compound & space group & case & functional & remark & result & lab value \\
\hline
C$_{6}$GeSi$_{5}$ & No. 157 & - & HISS & - & calculated minimum direct band gap 3.701 eV & - \\
SrTe & No. 194 & -1.2% uniaxial strain along [11-20] & HSE06 & - & calculated minimum direct band gap 2.831 eV & unstrained SrTe (Fm-3m): smallest direct gap 3.6 eV (optical spectroscopy) \\
HfZrSe2Te2 & P3m1 & - & HSE06 & doubtful & calculated minimum direct band gap 0.949 eV & - \\
Na2HfI6 & R-3 & - & GW (G₀W₀@PBEsol) & - & calculated minimum direct band gap 3.853 eV & - \\
Al4TiGeO10 & Amm2 & on the lattice of Al4HfTiO10 & HSE06 & - & calculated minimum direct band gap 5.102 eV & - \\
Al$_{4}$InN$_{2}$P$_{3}$ & No. 160 & - & HSE06 & - & calculated minimum direct band gap 0.590 eV & - \\
Ge$_{2}$S$_{8}$SiSn & No. 81 & on the lattice of SnGe2SiSe8 & PBEsol+D3(BJ) & - & calculated minimum direct band gap 2.278 eV & - \\
In$_{2}$S$_{2}$Se$_{2}$Zn & No. 1 & at 4 GPa & SCAN0 & - & calculated minimum direct band gap 3.158 eV & - \\
Ge5SSe3Te & R3m & - & revTPSS & - & calculated minimum direct band gap 0.600 eV & - \\
Pb2Ge2STe3 & R3m & +3.6% biaxial strain in the (0001) plane & HSE06 & - & calculated minimum direct band gap 1.153 eV; strain-induced change in total energy 16.91 meV/atom; average of the two in-plane principal stresses (tension taken as positive) 2.497 GPa & - \\
SbScSe$_{3}$ & No. 11 & - & DD-RSH-CAM & - & calculated minimum direct band gap 1.571 eV & - \\
MgZnO2 & P4/nmm & +3% uniaxial strain along [100] & revM11 & - & calculated minimum direct band gap 10.59 eV & MgZnO2 (alloy, P63mc): band gap 4.5 eV (film) \\